Simulation summary

formula & symmetry & case & theory & theoretical band-gap energy [eV] & expt. \\
\hline
cubic Ta$_{2}$WMn & Fm$\bar{3}$m & (110) facet, 8.8 Å film & HSE06 hybrid DFT & 0.00 & - \\
orthorhombic CdZnSSe & Pmn2$_{1}$ & - & PBEsol+D3(BJ) & 1.03 & Cd0.5Zn0.5S0.5Se0.5 (wurtzite, P63mc): band gap 2.45 eV (film, 300 K, optical transmission) \\
Hf$_{3}$RhPd$_{2}$Al$_{3}$ & - & (10$\bar{1}$0) slab, about 12 Å thick (on the ordered crystal's own axes), with Ag for the outermost Pd & HSE06 hybrid DFT & 0.00 & - \\
cubic MgAgBi & F$\bar{4}$3m & (110) facet, 7.0 Å film & MVS & 0.00 & - \\
rhombohedral BaSrPdAl & R3m & (11$\bar{2}$0) facet, 4.4 Å film & HSE06 hybrid DFT & 0.00 & - \\
triclinic Y$_{3}$CuO$_{6}$ & P$\bar{1}$ & (110) facet, 11.5 Å film & HSE06 hybrid DFT & 2.27 & - \\
tetragonal Hf$_{2}$TiCrN$_{4}$ & I$\bar{4}$m2 & (100) facet, 6.6 Å film & DFT (PBEsol) & 0.00 & - \\
PbCdZn2Se4 & I-4 & (100) surface, 15.3 Å film & vdW-DF2 & 1.32 & - \\
orthorhombic Ta$_{2}$Pd & Fmmm & (100) facet, 12.7 Å film & r2SCAN+SOC & 0.00 & - \\
corundum-type indium(III) oxide & - & (0001) facet, 9.7 Å film & HSE06 hybrid DFT & 2.87 & bulk In2O3 (corundum (α), R-3c): optical gap 3.7 eV \\
trigonal SrSn$_{2}$Te$_{3}$ & P$\bar{3}$m1 & (11$\bar{2}$0) facet, 6.8 Å film & HISS & 0.64 & - \\
hexagonal UPdSn & P6$_{3}$/mmc & (10$\bar{1}$0) facet, 8.5 Å film & PBEsol+D3(BJ) & 0.00 & bulk UPdSn (CaIn2 type, P63/mmc): band gap 0 eV (a metal, no gap) \\
hexagonal Ta$_{4}$GaAlC$_{2}$ & P$\bar{6}$m2 & (11$\bar{2}$0) facet, 7.7 Å film & HISS & 0.00 & - \\
trigonal TiPd$_{7}$Cu$_{4}$ & P$\bar{3}$m1 & - & HSE06 hybrid DFT & 0.00 & - \\
orthorhombic Cs$_{2}$KMoBr$_{3}$Cl$_{3}$ & Fmm2 & - & r2SCAN meta-GGA & 2.35 & - \\
orthorhombic Au$_{4}$Cu$_{3}$Ga & Fmmm & - & r2SCAN meta-GGA & 0.00 & - \\